DFT (PBE) gives Cu3Mn2Ni3 (space group P-4m2) an energy of formation of -0.04 eV per atom.
DFT (r2SCAN) gives AuSbSe2 (space group R3m) a density of states within about 0.2 eV of the Fermi level of 0.521 states/eV per atom and a mean Fermi velocity of 7.215 10⁵ m/s.
DFT (PBEsol) gives MoSTe (space group Pm) a theoretical band gap of 0.36 eV.
DFT (LDA) gives ordered KGeCl1.5Br1.5 (space group P-4m2) (remark: doubtful: it includes the strain energy of another functional's geometry) an energy of formation of -1.36 eV per atom.
rVV10 predicts that Bi3GeSbTe7 (space group P3m1) (-1.5% biaxial strain in the (0001) plane) has a lattice constant a of 4.372 Å, a lattice constant c of 24.56 Å, a density of 7.004 g/cm³, a mean distance to the nearest neighbour of 3.094 Å, a shortest distance from Ge to its first shell of neighbours of 3.047 Å and a longest distance from Ge to its first shell of neighbours of 3.055 Å.
PET-OMat-S+D3(BJ) (machine-learned potential) gives Hf5S8Se2 (space group P-3m1) a shear modulus (Hill average) of 28.34 GPa, a Young's modulus (Hill average) of 69.16 GPa, an elastic constant C11 of 133.9 GPa, an elastic constant C12 of 28.65 GPa, an elastic constant C13 of 11.57 GPa and an elastic constant C33 of 48.62 GPa.
In experiments on CdCr2S4 (Fd-3m), the volume is 19.05 Å³/atom (diffraction). DFT (r2SCAN) gives spinel cadmium thiochromite (spins alternating (001) planes) a volume of 19.4 Å³ per atom.
AM05 gives Mg5O6Zn (space group C2/m) (remark: doubtful) a hole mass (harmonic mean over directions) of 1.553 m_e.